Simulation summary

| formula | symmetry | method | result | observed |
|---|---|---|---|---|
| CePdSn | P-62m | r²SCAN | volume 23.4 Å^3/atom | CePdSn (Pnma): volume = 23.61 Å³/atom (diffraction) |
| C11H16O2 | P21 | r2SCAN+rVV10 | b-axis electron effective mass 2.5 m₀; electron m* at 4° relative to the a–b plane normal 20 m₀; effective mass of electrons at an angle of 4° to the crystallographic a axis 34 m₀ | - |
| Ba3BiPd2O9 | C2/c | r²SCAN | 5p orbital population per Ba atom (occupied states) 5.9; mean energy of the filled barium 5p states measured from the Fermi level -11.47 eV; 6s orbital population per Bi atom (occupied states) 1.2; mean energy of the filled bismuth 6s states measured from the Fermi level -9.11 eV; 6p orbital population per Bi atom (occupied states) 1.1; mean energy of the filled bismuth 6p states measured from the Fermi level -5.18 eV | - |
| KTiPSe5 | C2/m | r2SCAN+rVV10 | E(VB) − E(VB−1) 0.08 eV | - |
| BeSnSb2 | I-42d | r2SCAN+rVV10 | 5s orbital population per Sn atom (occupied states) 1.4; centre of gravity of the occupied Sn 5s states with respect to the top of the valence band -7.96 eV; 5p orbital population per Sn atom (occupied states) 2.5; 5s orbital population per Sb atom (occupied states) 1.4; centre of gravity of the occupied Sb 5s states with respect to the top of the valence band -9.73 eV; 5p orbital population per Sb atom (occupied states) 3.3 | - |
| IrCu4Zn3 | Immm | r²SCAN | C_abs/V of a small sphere in water (400–700 nm) 20 μm²/μm³; C_abs/V of a small sphere in water (700–1350 nm) 4.6 μm²/μm³ | - |
| Ti5CN4 | R-3m | r²SCAN | wavelength of the dip in reflectivity 510 nm; reflectance at the dip 24 % | - |
| ZnInGa5 | P4/mmm | r²SCAN | calculated energy gap 0.00 eV | - |
| Cu4SnP10 | R3m | r²SCAN | formation energy relative to the convex hull 0.0 meV per atom; atomization energy per atom 3.69 eV/atom; mass per unit volume 4.18 g cm⁻³; formation energy E_f calculated with spin–orbit coupling (SOC) -0.178 eV/atom | - |
| Rb2TlFeO4 | I-4 | r2SCAN+U | formation energy -1.44 eV/atom | - |
| Pd9InBi2 | P4/mmm | r²SCAN | reflectance at 450 nm 65 %; reflectance at 550 nm 66 %; reflectance at 633 nm 67 %; reflectance at 650 nm 67 % | - |
| ScTaS4 | C2/m | HSE | calculated energy gap 0.65 eV | - |
| AuAsTe2 | P2 | HSE | calculated smallest direct gap 1.11 eV; calculated fundamental gap including spin–orbit effects 0.87 eV; calculated minimum vertical band gap in the presence of SOC 1.10 eV | - |
| Tl2MnAuBr6 | P1 | r2SCAN+U+rVV10 | nearest-neighbour bond length d(Au–Br) 2.42 Å; nearest-neighbour bond length d(Mn–Br) 2.47 Å; nearest-neighbour bond length d(Tl–Au) 3.10 Å | - |
| Y3Mg3Rh2Ir | P-62m | r²SCAN | shear elastic modulus 36.6 GPa; tensile modulus 96.7 GPa; Poisson ratio (ν) 0.32; mass per unit volume 6.62 g cm⁻³; hydrostatic bulk modulus 89.6 GPa; universal anisotropy factor A_U 0.30 | - |
| Hf2MoRu5B2 | P4/mbm | r²SCAN | ħω_p (intraband, unscreened) 2.32 eV; minimum principal-axis bare plasma energy ħω_p,min 2.08 eV; lowest plasmon energy 22.61 eV; absorptance averaged over the solar spectrum in the opaque limit 43 %; VLT (10 nm film) 12 %; spectral extent of optical hyperbolicity 0.00 eV | - |
| Rb5PdAs2 | P63/mmc | r2SCAN+rVV10 | DOS(E_F) 0.28 per eV per atom | - |
| RbTcF5 | C2/c | r²SCAN | formation energy relative to the convex hull 33 meV per atom; atomization energy per atom 4.32 eV/atom; mass per unit volume 3.86 g cm⁻³ | - |
| MgMnPt2 | P4/mmm | r²SCAN | magnesium electric field gradient (V_zz) -0.50 ×10²¹ V/m²; EFG asymmetry (Mg) 0.00; unsigned quadrupole coupling constant (QCC) of Mg 2.38 MHz; highest-frequency Mg NQR line 0.715 MHz; manganese electric field gradient (V_zz) -2.06 ×10²¹ V/m²; EFG asymmetry (Mn) 0.00 | - |
| Mg2TeSe | R-3m | r2SCAN shifted to the HSE06 gap | refractive index in the long-wavelength limit 2.62; optical permittivity ε_opt 6.85; refractive index at 589 nm 2.84; optical anisotropy Δn in the long-wavelength limit 0.015; Δn at 589 nm 0.067; direct absorption onset at α = 1 μm⁻¹ 2.32 eV | - |
| Ca2Zn2Ga | C2/c | r²SCAN | imaginary part of the interband dielectric function at 0.5 eV 62; imaginary part of the interband dielectric function at 0.75 eV 57; imaginary part of the interband dielectric function at 1 eV 49; imaginary part of the interband dielectric function at 1.25 eV 36; imaginary part of the interband dielectric function at 1.5 eV 28; imaginary part of the interband dielectric function at 2 eV 15 | - |
| C11H19Cl2FeN2PS | P-1 | r2SCAN+rVV10 | effective mass of electrons at an angle of 11° to the crystallographic a axis 49 m₀ | - |
| C3H8MnN2O6 | Pna21 | r2SCAN+U+rVV10 | Néel temperature T_N 8.6 K; T_MFA 12 K; paramagnetic Curie temperature θ_p -12 K; magnon band width 1.3 meV; maximum magnon propagation speed 0.68 km/s | - |
| Cs2UI5Br | Cm | r2SCAN+U | 5p orbital population per Cs atom (occupied states) 6.0; centre of gravity of the occupied Cs 5p states with respect to the top of the valence band -7.57 eV; 6d orbital population per U atom (occupied states) 2.4; 5f orbital population per U atom (occupied states) 2.8; centre of gravity of the occupied U 5f states with respect to the top of the valence band -0.66 eV; 5p orbital population per I atom (occupied states) 5.4 | - |
| SrTiVO5 | C2/c | r2SCAN+U | formation energy relative to the convex hull 53 meV per atom; mass per unit volume 4.26 g cm⁻³ | - |
| Cr2Mn | I4/mmm | r²SCAN | volume 13.9 Å^3/atom | - |
| CsRbBr2 | P4/mmm | r2SCAN+rVV10 | nearest-neighbour bond length d(Rb–Br) 3.56 Å; nearest-neighbour bond length d(Cs–Br) 3.67 Å | - |
| Ta3CS3 | P21/m | HSE | calculated fundamental gap including spin–orbit effects 0.00 eV | - |
| Ba4IrAg2 | C2/m | r²SCAN | C_abs/V of a small sphere in water (400–700 nm) 24 μm²/μm³; C_abs/V of a small sphere in water (700–1350 nm) 8.3 μm²/μm³ | - |
| Fe3Al2Si3O12 | Cc | r2SCAN+U | electron DOS mass m_de 35 m₀; conduction-band effective DOS at room temperature 5.1e+21 cm^-3; E(next same-spin CB) − E(lowest CB) 0.00 eV; absolute energy difference between the majority- and minority-spin conduction band edges 0.00 eV; hole eff. mass 27 m₀; valence band DOS mass 15 m₀ | - |
| Sc3Ni3In | Cmcm | r²SCAN | CIELAB lightness 77; a* 0.00; yellowness (b*) 2; CIELAB chroma C* 2 | - |
| Sr4RhZn3 | Pmm2 | r²SCAN | CIELAB lightness 80; a* -2; yellowness (b*) 5; CIELAB chroma C* 6 | - |